DFT results

MgYAu2Cd2 (P-3m1, no. 164) (+0.5% biaxial strain parallel to (0001)) was studied in DFT (PBEsol), where its atomic volume equals 20.7 Å3/atom. Within PET-MAD-S 1.6+D3(BJ) (machine-learned potential), AsSe2S3F (P1, no. 1) is found to have an atomic volume of 25.1 Å3/atom. Cd2HgZn3S6 (P3m1, no. 156) (-1% biaxial strain parallel to (10-10)) was studied in r2SCAN meta-GGA, where its atomic volume equals 22.2 Å3/atom. chalcopyrite CuGaSe2 was studied in MS-PBEl, where its atomic volume equals 22.2 Å3/atom. In experiments on it, the volume is 21.76 Å³/atom (293 K, diffraction).